crystal	space group	system	functional	remark	result	lab value
tetragonal (P42/nmc) Hf0.5Zr0.5O2 with Lu on 6.25% of the cation sites and compensating vacancies on 1.56% of the O sites	-	clamped to the polar phase's (111) plane at +2% biaxial strain, in its own lowest orientation, one quasi-random Hf15Zr15Lu2O63 cell	r2SCAN+rVV10	the tetragonal cell is distorted, and is tetragonal only on average	effective coordination number around O 3.3; mean O bond length 2.148 Å	-
In-Ga-Zn oxide (amorphous, 3:1:2 metal atomic ratio)	-	O atom (neighbours Zn at 1.95 Å (which has 4 O), Zn at 2.15 Å (4 O), In at 2.15 Å (5 O), In at 2.26 Å (5 O); 2.6 Å from the defect) at an O vacancy holding one H (charge +1; as H on metal; the missing O was bonded to 1 In and 3 Zn; nearest metals Zn at 2.0 Å, In at 2.1 Å, Zn at 2.4 Å, Zn at 2.5 Å and Zn at 3.4 Å)	r2SCAN ΔSCF	not checked against measurements; a learned potential made the glass; without the cell's charged background, about 0.2 eV higher per unit of positive charge	O 1s binding energy relative to the average for oxygen in the defect-free film -0.06 eV	-
diamond-cubic Ge	Fd-3m	Se migration by the vacancy mechanism, path: the lowest for long-range travel, on Ge's site, paired with a vacancy of Ge, charge -2	HSE06	-	diffusion barrier 1.28 eV	-
hydroxylated α-cristobalite SiO2(101) surface with a single-silanol density of 4.9 OH/nm²	-	etch step (*O)2SiF2 + CF2(g) → (*O)SiF2-CF2-*O (CF2 inserting into the Si-O back bond; once the site has reacted with 1 HF), lateral cell area of 1.63 nm²	ωB97M-V//r2SCAN+rVV10 with a CCSD(T) cluster correction	not checked against measurements	binding energy of the reactant on the surface before reaction (negative if bound) -0.34 eV; energy of reaction, separated reactants to product -0.70 eV	-
reaction Rh(hfac)* → Rh(CF3C(O)CC(CF3)O)* + H* on Rh(211)	-	hfac: hexafluoroacetylacetonate	r2SCAN+rVV10//rev-vdW-DF2	this method puts whole depositions too far uphill; the slab's lower magnetic state isn't used	energy of reaction with all species adsorbed separately 0.08 eV	-
W(110) (bare) versus SiOCH, represented by methylated amorphous SiO2 with 2.8 Si–CH3 and 1.4 OH per nm²	-	initial uptake of tricarbonyl(2,3-dimethylbutadiene)ruthenium with no inhibitor, precursor gas at 10 Pa	transition-state theory on r2SCAN+rVV10 (no better than guessing on published processes)	this method missed its lab check on sticking probabilities; first steps on ideal surfaces, not a film's selectivity; one patch of a glass that a learned potential made; the limits are for a further step that takes 1 s or no time; the slab may have a lower form; this approach missed its lab check on selectivity; uptake on SiOCH may be too low; uptake on W(110) may be too high	lower bound on log10 of the ratio of uptake rates, W(110) to SiOCH, at 250 °C 12.0; lower bound on log10 of the ratio of uptake rates, W(110) to SiOCH, at 350 °C 11.1; upper estimate of log10 of the uptake rate on W(110) relative to SiOCH at 250 °C 13.6; upper estimate of log10 of the uptake rate on W(110) relative to SiOCH at 350 °C 13.7	-
reaction cyclo[C(CH(CH3)2)CHCH2C(CH3)CHCH]* → cymene* + H* on Ru(10-15)	-	cymene: p-cymene	r2SCAN+rVV10//rev-vdW-DF2	the same calculation in rev-vdW-DF2 missed its lab check	barrier height from the adsorbed reactant to the transition state 0.55 eV	-
amorphous TiO2 with 4.1 OH sites per square nanometer on which Ru(PhEt)(Et-chd) has chemisorbed by Ru-O bond formation and H transfer from surface O-H to the Et-chd ligand	-	reaction Ru(PhEt)(Et-chd·H)* + H2 → RuH(PhEt)* + Et-chd·H2, surface cell area 1.46 nm², p = 10 Pa	transition-state theory on r2SCAN+rVV10	not checked against measurements; a higher saddle may lie on the way; a lower path may exist; one patch of a glass that a learned potential made; the precursor's own reaction is doubtful; the saddle may be that of another motion; with estimated vibrations	log10 of the net rate per site in s⁻¹ at 150 °C, ignoring competing reactions -12.0; log10 of the net rate per site in s⁻¹ at 250 °C, ignoring competing reactions -9.0; log10 of the net rate per site in s⁻¹ at 350 °C, ignoring competing reactions -6.9; log10 of the net rate per site in s⁻¹ at 450 °C, ignoring competing reactions -5.3	-
fluorinated α-Al2O3(0001) with 15.3 F/nm²	-	reaction Al* + F* + CH3OH(g) → Al(OCH3)* + HF(g) at a top Al atom (originally bonded to 3 O and 3 F), lateral cell area of 1.37 nm²	rev-vdW-DF2//r2SCAN+rVV10	not checked against measurements	ligand-uptake reaction energy 0.12 eV	-
conversion of adsorbed Ti(NH2)Cl3 to adsorbed Ti(HCl)(NH)Cl2 on the N/Ti-terminated TiN(100) surface	-	-	r2SCAN+rVV10//rev-vdW-DF2	this method puts whole depositions too far uphill	energy of reaction with all species adsorbed separately 2.62 eV	-
fourth transition state in the aqueous cleavage of the Si-O bond of Si(OH)3-OSiH3 (a cluster model of SiO2) by water (helped by acetic acid)	-	3 further explicit waters, etchant at 1 mol/L, associative path; at this point: Si-O breaks	ωB97M-V/SMD//B3LYP-D4	-	WBI of the Si–O bond to the leaving group 0.20; intrinsic atomic orbital (IAO) charge on the Si center 1.91 e; net atomic charge of the leaving O from IAO population analysis -0.87 e	-
the reaction TiBr4(g) + 7/2 [AlH(CH3)2]2(g) → TiAl2(s) + 4 Al(CH3)2Br(g) + AlH2(CH3)(g) + 5 CH4(g)	-	-	ωB97M(2) with measured sublimation enthalpies and rev-vdW-DF2's formation energy of the solid	the same calculation in ωB97M-V missed its lab check	enthalpy of reaction at 298 K -1.66 eV	-
the reaction MoF6* + H* → MoF5* + HF* on Si-terminated Mo3Si(110)	-	-	rev-vdW-DF2	-	dTS(Mo-F), breaking bond 2.21 Å; r(F···H) of the newly forming bond in the transition structure 1.27 Å; modulus of the imaginary harmonic frequency of the transition structure on a rigid slab 1131 cm^-1; Bader charge on the adsorbate in the transition state (net) -1.18 e; E_ZPE(TS) − E_ZPE(IS) -0.10 eV	-
hydroxylated m-HfO2(-111) slab with 2.3 singly coordinated and 2.3 bridge-bonded OH groups per nm² of surface	-	surface Hf atom (bonded to 6 O, and to F of the adsorbate; 1.8 Å below the adsorbate-free surface's top heavy atom) beside intact adsorbed XeF2, at a coverage of 0.76/nm²	HSE06 ΔSCF on r2SCAN+rVV10 geometries	its lab check passed, but had no case like this; at best metastable, as a reacted form is lower; less sure for a transition metal in a compound	Hf 4f7/2 chemical shift referenced to the substrate's own Hf 4f7/2 line 0.25 eV	-
surface reaction MoONCl2(ads) → MoONCl(ads) + Cl(ads) on the Mo/N-terminated (001) plane of β-Mo2N	-	-	harmonic transition-state theory on optB88-vdW//rev-vdW-DF2	the same calculation in rev-vdW-DF2 missed its lab check on barriers	log10 of the forward rate coefficient in s⁻¹ at 200 °C 11.4; log10 of the forward rate coefficient in s⁻¹ at 300 °C 11.6; log10 of the forward rate coefficient in s⁻¹ at 400 °C 11.8; log₁₀(k_−1/s⁻¹), reverse step, per site with θ = 1 for each reacting adsorbate, T = 300 °C 10.4	-
dissociation of TiO(OH)2 into Ti(OH)2 and O in the gas phase	-	-	ωB97M-V//ωB97X-D3(BJ)	not checked against measurements; unsure, as CCSD(T) disagrees	BDE at 0 K 6.63 eV	-
bare Mo(110) surface	-	band of the in-plane vibration of H bonded to three Mo (mixed with the up-and-down vibration of H bonded to three Mo; the higher in wavenumber of 2 such; one mode per cell) at the reacting site before the step Br* + H* → HBr (earlier: HBr dissociates at a bond to H), lateral cell size 1.1 nm²	PBEsol	not checked against measurements	IR intensity per cell from the dynamic dipole normal to the surface 0.4 km/mol	-
gaseous AlClI	-	name: chloroiodoaluminium	binary-encounter-Bethe (BEB) theory on Hartree-Fock orbitals with an ωB97M-V threshold	not checked against measurements	total electron ionization cross section at 10 eV 0.303 Å²; total electron ionization cross section at 12 eV 1.13 Å²; total electron ionization cross section at 15 eV 3.10 Å²; total electron ionization cross section at 20 eV 6.15 Å²; total electron ionization cross section at 30 eV 9.47 Å²; total electron ionization cross section at 50 eV 11.4 Å²	-
ruthenium monosilicide (RuSi)	Pm-3m	under [100] uniaxial tensile stress	r2SCAN	not checked against measurements; approximate; only a few wavevectors were tested	ideal strength (true stress, limited by phonon instability) 28.1 GPa; tensile ε_eng at instability onset 8.4 %	-
Pb2ZrTiO6	R3m	S on O's site, on the 9b site with 1 Ti + 1 Zr neighbours at a mean 2.05 Å	DD-RSH-CAM	an unsure finite-size correction	(0/+6) CTL above the VBM 1.56 eV; (0/+6) CTL below the CBM 2.83 eV	-
a-InGaZnO4 (low density, 5.24 g/cc)	-	Zn atom (bonded to 4 O at 1.93 to 2.03 Å) (the lower in coupling of 2 such), defect-free, melt-quenched sample 5	HSE06 on r2SCAN geometries	such values missed their lab check; a learned potential made the glass	⁶⁷Zn NQCC (C_Q) -20.7 MHz	-
gas-phase reaction Bi(nPr)Cl2 → BiCl2 + nPr	-	-	a collision-limit estimate on CCSD(T)//PBE0-D3(BJ)	not checked against measurements	upper-bound log10 k(p→∞) at 200 °C, with k in s⁻¹ -3.4; upper-bound log10 k(p→∞) at 300 °C, with k in s⁻¹ 0.6; upper-bound log10 k(p→∞) at 400 °C, with k in s⁻¹ 3.4	-
gas-phase dissociative ionization e⁻ + IrCp(thf) → IrCp⁺ + THF + 2 e⁻	-	thf: tetrahydrofuran	B2GP-PLYP-D3(BJ)//ωB97X-D3(BJ)	not checked against measurements; a ground state's spin is unsure	minimum energy thermochemically required for the reaction at 0 K 7.66 eV	-
amorphous SiOCN with 11% H (modelled as Si40O40N18C10H14)	-	reaction Si-C + NH3 → Si-NH2 + H-C of one molecule with one Si-C bond, mean over 3 typical bonds	PBE0-D3(BJ) on r2SCAN+rVV10 geometries	barely checked against measurements; the glass is a bond-switching model; probably about 0.2 eV too low, to judge by coupled cluster on molecules; at some sites it includes the molecule's move from another atom, where it may react more easily	reaction barrier measured from the molecule's most stable state beside the bond 2.63 eV	-
the gas-phase reaction Ti(nBu)Cl3 → TiCl3 + nBu	-	-	r2SCAN-D4//PBE0-D3(BJ)	-	bond-breaking enthalpy at 298 K 214.9 kJ/mol	-
beta-Si3N4	P63/m	Ti on Si's site next to interstitial H, charge 0, Cs symmetry, local vibrational mode: the highest of 3, mainly a stretch of N-H	RPBE at r2SCAN's lattice	-	harmonic vibrational frequency 3267 cm^-1	-
the transition state of the gas-phase reaction MoO2Br2 + Si(OCH3)(OSiH3)3 → MoO(OSi(OSiH3)3)(CH3O)Br2	-	singlet path; second reactant: a molecular model of a methoxy group; surface modeled: silica	ωB97X-D3(BJ)	-	magnitude of the imaginary wavenumber 68 cm^-1; net charge of the first reactant fragment from Hirshfeld population analysis 0.09 e	-
silicon carbide (SiC)	P6_3mc	substitutional B on the C site at the Si core of the basal 90° Shockley partial dislocation, 4H polytype, Burgers vector 1/3⟨1-100⟩, line along ⟨11-20⟩, glide plane (0001), core structure: glide set, with the single-period reconstruction, one defect per 12.3 Å of line	r2SCAN	this method missed its lab check in Si	dislocation binding energy for a Fermi level 0.51 eV above the valence band maximum, positive if attractive 2.28 eV; dislocation binding energy for a Fermi level 2.07 eV above the valence band maximum, positive if attractive 0.94 eV	-
loss of one H atom from adsorbed CH3NCH2 to the surface, forming CH3NCH* and H*, on Al-terminated Al3Ta(110)	-	-	r2SCAN+rVV10//rev-vdW-DF2	the same calculation in rev-vdW-DF2 missed its lab check	barrier height from the adsorbed reactant to the transition state 1.10 eV; TS energy vs. gas-phase reactant -0.55 eV	-
SrPd2Si2	I4/mmm	-	r2SCAN	-	length of lattice vector a 4.308 Å; unit-cell edge length c 9.969 Å	a = 4.31 Å
the gas-phase dissociative electron attachment e⁻ + SnMe2(OH)2 → SnMe(OH)2 + CH3⁻	-	-	r2SCAN-D4//ωB97X-D3(BJ)	not checked against measurements	minimum energy thermochemically required for the reaction at 0 K 2.70 eV	-
gas-phase DEA reaction PH(SiH3) + e⁻ → P(SiH3) + H⁻	-	-	r2SCAN-D4//ωB97X-D3(BJ)	not checked against measurements	minimum energy thermochemically required for the reaction at 0 K 2.54 eV	-